When Mg4SiGeO8 [P3m1] is calculated with r²SCAN+D3(BJ), the cell volume per atom is 10.6 Å³/atom.
When Ag3As11 (silver arsenide) [Cm] ((001) plane strained biaxially by +1%) is calculated with DSH, the calculated bandgap energy is 0.92 eV.
We ran LDA on Cs2NaInH6 (cesium sodium indium hydride) [Fm-3m] (under 1.5 GPa) and found that its calculated bandgap energy is 0.46 eV.
We ran PET-MAD-S 1.6 (machine-learned potential) on CsK2At3 [P-3m1] and found that its cell volume per atom is 54.2 Å³/atom.
We ran r2SCAN on the Hf-Zr-Ni compound HfZr2Ni3 [P4/mmm] and found that its cell volume per atom is 16.1 Å³/atom.
When GeSn2Se6 [C2/m] is calculated with HSE12, the calculated bandgap energy is 1.15 eV.
We ran r²SCAN+D3(BJ)-ATM on CaTlO6Br [P312] (lattice fixed to that of CaTlO6I) and found that its min. optical phonon freq. at Γ (imag. as negative) is 50.47 1/cm.
We ran r2SCAN on the Ta-Al-Ru compound TaAlRu3 [Cmcm] and found that its min. optical phonon freq. at Γ (imag. as negative) is 75.07 1/cm.
We ran PET-OMAD-S (machine-learned potential) on CdWN2 (cadmium tungsten nitride) [P63/mmc] (remark: without LO-TO splitting) and found that its ω_max(Γ) is 686 1/cm.
We ran r²SCAN+rVV10 on Al4NP3 [P3m1] and found that its electron band mass is 0.23 m_e.
When CdBeSSe [P3m1] is calculated with HSE06, the formation energy is -0.77 eV per atom.
When MnFePtAl [F-43m] is calculated with r²SCAN+rVV10 (remark: doubtful: the run may have ended in a false, metastable or unconverged electronic or spin state), the cell volume per atom is 13.4 Å³/atom.
We ran r²SCAN+rVV10 on BaMoO4 (barium molybdenum oxide) [I41/amd] and found that its cell volume per atom is 18.8 Å³/atom. In the lab, BaMoO4 (I41/a) shows a volume of 16.67 Å³/atom (298 K, diffraction).
When CaC2N2Se2 [C2/c] is calculated with optB88-vdW (remark: doubtful: it includes the strain energy of another functional's geometry), the formation energy is -0.39 eV per atom.
When the Sc-Zn-Ag compound ScZnAg2 [P4mm] is calculated with SevenNet-0 (machine-learned potential), the G_Hill is 15.25 GPa, the Hill Young's modulus EH is 43.18 GPa, the elastic stiffness constant C11 is 93.81 GPa, the elastic stiffness constant C12 is 81.77 GPa, the elastic stiffness constant C13 is 79.69 GPa and the elastic stiffness constant C33 is 100.6 GPa.
We ran DD-RSH-CAM on BaV2PdO8 (barium vanadium palladium oxide) [P-3] ((11-20) plane strained biaxially by -1%) and found that its calculated bandgap energy is 4.42 eV.